DFT results

Crystal	Symmetry	Case	Theory	Remark	Result	measured
ordered ScGa0.5Al0.5O3	Cm, #8	uniaxial [100] strain of +1.5%	SCAN	-	effective mass of electrons 0.62 m_e	-
willemite-II Si3N4	-	(001) biaxial strain, ε = +2%	DFT-PBE	-	ρ_calc 3.346 g cm⁻³; nearest-neighbor distance averaged over all atoms 1.765 Å; min. N–1NN distance 1.765 Å; longest N bond length in the first coordination shell 1.772 Å; lattice strain Δd/d0 of the (001) planes -2.004 %	unstrained Si3N4 (phase not stated): density = 3.18 g/cm³ (whiskers)
AuAg7InSn	Pm, #6	+1.6% [001] uniaxial strain, lateral dimensions fixed	SevenNet-0 (machine-learned potential)	-	total energy per atom referenced to zero strain 1.472 meV atom⁻¹; uniaxial stress σ (positive in tension) 1.435 GPa	-
B3 ZnO	-	-	DFT-PBE	doubtful: it includes the strain energy of another functional's geometry	formation energy from the elements -1.40 eV per atom	ZnO (wurtzite, P63mc): formation enthalpy = -350.5 kJ/mol, or -1.816 eV/atom (298.15 K)
Sr2LuV2O7	I4mm, #107	-	PBE+U	-	net magnetic moment μ 0.00 μB/atom	-
ordered InTe0.5Se0.5	-	atomically thin sheet, uniaxially strained in-plane by +2%, normal to a shortest lattice vector	SevenNet-l3i5 (machine-learned potential)	-	lowest q = 0 optical phonon frequency ν_opt (minus sign if imaginary) 26.66 cm^-1	-
Fe2Pt3Ni3	P4mm	-	SevenNet-l3i5 (machine-learned potential)	-	formation energy from the elements -0.13 eV per atom	-
ε-Cu3Sn	Pmmn, #59	(001) biaxial strain, ε = +0.75%	DFT (LDA)	-	a 4.240 Å; b-axis length 5.427 Å; unit cell dimension c 4.685 Å; ρ_calc 9.530 g cm⁻³; nearest-neighbor distance averaged over all atoms 2.569 Å; min. Cu–1NN distance 2.535 Å	Cu3Sn (Pmmn): a = 4.32, b = 5.49, c = 4.74 Å (diffraction, on the paper's own axes); unstrained Cu3Sn (orthorhombic Cu3Ti type, Pmmn): density = 8.9 g/cm³
PbIn2ZrO6	R32, #155	P = 4.5 GPa	DFT-PBE	-	V/N 13.5 Å^3/atom	-
W2VN3	P-6, #174	-	DFT-PBE	-	calculated E_gap 0.00 eV	-
SrCaVO4	I4mm	-0.8% uniaxial strain along [001]	DFT-PBEsol	-	average strain perpendicular to the loading direction 0.210 %	-
SnHf3O8	P3m1, #156	(0001) biaxial strain, ε = +1%	CHGNet 0.3.0+D3(BJ) (machine-learned potential)	-	total energy per atom referenced to zero strain 1.142 meV atom⁻¹; average in-plane stress (tensile positive) 0.583 GPa	-
Ba2MnMoO6	Fm-3m, #225	P = 4.5 GPa	DFT-PBEsol	-	DOS within ~0.2 eV of EF 0.334 states/eV per atom; degree of spin polarisation around EF 13.61 %; max. atomic spin moment ms 3.723 μ_B	Ba2MnMoO6 (cubic rock-salt-ordered double perovskite, Fm-3m) at ambient pressure: ordered moment = 4.04 μB (powder, for Mn, neutron diffraction)
Ga3AsSb2	Imm2, #44	constrained to the In3AsSb2 lattice	HSEsol	doubtful: the step to a band edge, which was taken from another method's bands, may not hold here	calculated E_gap 0.00 eV	-
Ga7P6As	Imm2	+2% uniaxial strain along [100]	MACE-MPA-0 (machine-learned potential)	-	V/N 21.4 Å^3/atom	-
Sr2HfSnO6	Fm-3m, #225	-	PET-OMat-S (machine-learned potential)	-	lowest q = 0 optical phonon frequency ν_opt (minus sign if imaginary) -154.5 cm^-1	-
TaNbS3Se	P3m1	-	PBE+D3(BJ)	-	V/N 19.4 Å^3/atom	-
ordered In0.25Ga0.75Te	P3m1, #156	(0001) biaxial strain, ε = +1%	PBE+D3(BJ)	-	V/N 31.4 Å^3/atom	-
ordered Hf0.5Ti0.5O2	P2_1/m, #11	P = 1.5 GPa	DFT-PBE	-	a 5.307 Å; b-axis length 3.395 Å; unit cell dimension c 7.440 Å; ρ_calc 7.405 g cm⁻³; nearest-neighbor distance averaged over all atoms 1.985 Å; min. O–1NN distance 1.954 Å	Hf0.5Ti0.5O2 (Pbcn) at ambient pressure: density = 7.21 g/cm³
TaRuN2	P-6	at 3 GPa	DFT-PBE	-	V/N 11.0 Å^3/atom	-
Ni	Im-3m, #229	-	WC	-	DOS within ~0.2 eV of EF 1.714 states/eV per atom; ⟨vF⟩ 2.601 10⁵ m/s; degree of spin polarisation around EF -64.53 %; max. atomic spin moment ms 0.570 μ_B	Ni (Fm-3m): ordered moment = 0.62 μB (for Ni, neutron scattering)
Zr4Al3C6	P6_3/mmc, #194	+3% [0001] uniaxial strain, lateral dimensions fixed	DFT-r2SCAN	-	DOS within ~0.4 eV of EF 0.091 states/eV per atom; total energy per atom referenced to zero strain 12.81 meV atom⁻¹; uniaxial stress σ (positive in tension) 10.83 GPa	-
ordered Ta0.5Nb0.5N	P-6, #174	-	DFT-PBE	doubtful: it includes the strain energy of another functional's geometry	formation energy from the elements -1.16 eV per atom	-
ordered Ba0.5Sr0.5ZnOS	Amm2, #38	(001) biaxial strain, ε = -2.25%	DFT-PBEsol	-	a 5.818 Å; b-axis length 3.765 Å; unit cell dimension c 12.81 Å; ρ_calc 5.348 g cm⁻³; nearest-neighbor distance averaged over all atoms 2.230 Å; min. O–1NN distance 1.962 Å	-